{"formula": "Cl6 In1 Na3", "sg": "R3", "case": "pressurized to 1 GPa", "xc": "DD-r2SCANH", "calculated Eg^dir [eV]": 7.322}
{"formula": "ordered Cs1.5Rb1.5Bi", "sg": "P3m1", "xc": "DFT (PBEsol)", "average DOS within approximately ±0.2 eV of the Fermi level [states/eV per atom]": 0.551}
{"formula": "Be1 Hg3 Se1 Te3", "sg": "Amm2", "xc": "TASK", "median photon energy of the optical transitions [eV]": 3.609}
{"formula": "Ag2 S2 Sr1", "sg": "C2/c", "xc": "hybrid DFT (HSE06)", "remark": "doubtful", "direction-averaged hole mass mh (harmonic mean) [m_0]": 0.729}
{"formula": "Hf3 S5 Te1", "sg": "P3m1", "case": "under biaxial strain of +2.4% in the (0001) plane", "xc": "r2SCAN+D3(BJ)", "calculated bandgap energy [eV]": 0.00}
{"formula": "Cl2 Hf1", "sg": "Fmm2", "case": "same cell size and shape as TiCl2", "xc": "HSE06+D3", "average nearest-neighbor distance ⟨dNN⟩ [Å]": 2.535, "⟨dNN⟩ (Hf site, 6-fold coordination) [Å]": 2.535}
{"formula": "Mo1 P2", "sg": "Cmc21", "case": "under biaxial strain of +1.6% in the (001) plane", "xc": "DFT (r2SCAN)", "unit-cell edge length a [Å]": 3.213, "unit-cell edge length b [Å]": 11.38, "lattice parameter c [Å]": 4.950, "ρ [g/cc]": 5.797, "average nearest-neighbor distance ⟨dNN⟩ [Å]": 2.277, "minimum distance from Mo to its nearest neighbors [Å]": 2.498, "observed": "Mo1 P2 (Cmc21): a = 3.145, b = 11.184, c = 4.984 Å (X-ray powder diffraction, on the paper's own axes)"}
{"formula": "Ag2 Co1 S4 Sn1", "sg": "I-4", "case": "under biaxial strain of -1% in the (001) plane", "xc": "DFT (PBEsol)", "magnetic moment per atom [Bohr magnetons per atom]": 0.00}
{"formula": "Cu1 Si1 Y1", "sg": "P63/mmc", "xc": "DFT (r2SCAN)", "formation energy [eV per atom]": -0.75}
{"formula": "Hg1 In1 Pd1 Pt1", "sg": "Pmmm", "xc": "optB86b-vdW", "average DOS within approximately ±0.2 eV of the Fermi level [states/eV per atom]": 0.450, "average Fermi velocity [10⁵ m/s]": 6.608}
{"formula": "Xe", "sg": "Fm-3m", "case": "pressurized to 4 GPa", "xc": "DFT-LDA", "bulk modulus B0 [GPa]": 27, "observed": "Xe (solid, Fm-3m) at ambient pressure: bulk modulus 3.63 GPa (4 K, piston-cylinder compression)"}
{"formula": "Ta2Ga", "sg": "I4/mmm", "xc": "DFT (PBEsol)", "elastic modulus C13 [GPa]": 124.7, "elastic modulus C33 [GPa]": 328.3, "elastic modulus C44 [GPa]": 95.95, "νH": 0.309}
{"formula": "ordered Fe2Si1.5Ge1.5", "sg": "C222", "case": "+1.5% [001] uniaxial strain, lateral dimensions fixed", "xc": "CHGNet 0.3.0+D3(BJ) (machine-learned potential)", "elastic strain energy [meV atom⁻¹]": 2.004, "σ (uniaxial, tension positive) [GPa]": 3.380}
{"formula": "C1 Mo1 Si2 W1 Y2", "sg": "Cm", "case": "+1% uniaxial deformation along [001]", "xc": "DFT (r2SCAN)", "distance from C to its farthest first-shell neighbor [Å]": 2.015, "average transverse strain [%]": -0.297}
{"formula": "Sc2Mo2BC2", "sg": "P1", "xc": "hybrid DFT (HSE06)", "formation energy [eV per atom]": -0.41}
{"formula": "Al3 Cu2 Eu1", "sg": "P6/mmm", "xc": "DFT (PBEsol)", "formation energy [eV per atom]": -0.40}
{"formula": "Br2 Ca1 Cl4 K1 Sb1", "sg": "C2", "xc": "r2SCAN+rVV10", "remark": "doubtful", "direction-averaged hole mass mh (harmonic mean) [m_0]": 1.974}
{"formula": "Na3 P1 S4", "sg": "Pmn21", "xc": "MS0", "remark": "doubtful", "electron band mass [m_0]": 1.24}
{"formula": "Ge2 Ru1 Ti2", "sg": "P4/mbm", "xc": "DFT (r2SCAN)", "bulk modulus B0 [GPa]": 169}
{"formula": "TiCo4Pt", "sg": "F-43m", "xc": "rev-vdW-DF2", "formation energy [eV per atom]": -0.28}
{"formula": "KLaTe4", "sg": "P4/nbm", "xc": "DFT (PBEsol)", "remark": "doubtful: the gap is so narrow that the bands may be inverted", "direction-averaged hole mass mh (harmonic mean) [m_0]": 0.436}
{"formula": "Al3 Au1 Y3 Zn2", "sg": "P-62m", "xc": "SevenNet-l3i5 (machine-learned potential)", "lowest Γ-point phonon frequency excluding acoustic modes (imaginary reported as negative) [cm^-1]": 70.86}
{"formula": "Mg1 Se4 Y2", "sg": "Aem2", "xc": "DFT (PBEsol)", "atomic volume [A^3/atom]": 31.5}
{"formula": "Al1 Rh2 Ti1", "sg": "P4/mmm", "xc": "LAK", "average DOS within approximately ±0.2 eV of the Fermi level [states/eV per atom]": 0.640, "average Fermi velocity [10⁵ m/s]": 3.404}
{"formula": "CoPt2Ni9", "sg": "P4/mmm", "xc": "DFT (r2SCAN)", "remark": "doubtful: it includes the strain energy of another functional's geometry", "formation energy [eV per atom]": -0.06}
{"formula": "As1 Be1 P1 Rb4", "sg": "P1", "xc": "r2SCAN+D3(BJ)-ATM", "remark": "doubtful: it includes the strain energy of another functional's geometry", "formation energy [eV per atom]": -0.51}
{"formula": "Fe2 Pd3 Rh2", "sg": "R3m", "xc": "PBEsol+DMFT", "max. long-lived d moment (PM state) [μB]": 2.697, "largest instantaneous d-electron local moment [μB]": 2.909}
{"formula": "Bi1 K1 S1 Se1", "sg": "Cm", "xc": "PET-OMAD-S+D3(BJ) (machine-learned potential)", "atomic volume [A^3/atom]": 26.8}
{"formula": "Cd3 Mg3 Se5 Te1", "sg": "P3m1", "xc": "PET-OMat-S (machine-learned potential)", "bulk modulus B0 [GPa]": 42}
{"formula": "O5 Ta2", "sg": "P-1", "case": "same cell size and shape as V2O5", "xc": "GW (G0W0 from HSE06)", "calculated Eg^dir [eV]": 5.595, "observed": "unstrained O5 Ta2 (Amm2): band gap 4.0 eV (powder, diffuse reflectance)"}
{"formula": "Mg2 O4 Sn1 Zn1", "sg": "P2/m", "case": "pressurized to 4 GPa", "xc": "DFT (r2SCAN)", "remark": "doubtful", "direction-averaged hole mass mh (harmonic mean) [m_0]": 1.023}
{"formula": "Cd4 O1 S3", "sg": "Pmn21", "xc": "LAK", "remark": "doubtful: it includes the strain energy of another functional's geometry", "formation energy [eV per atom]": -1.02}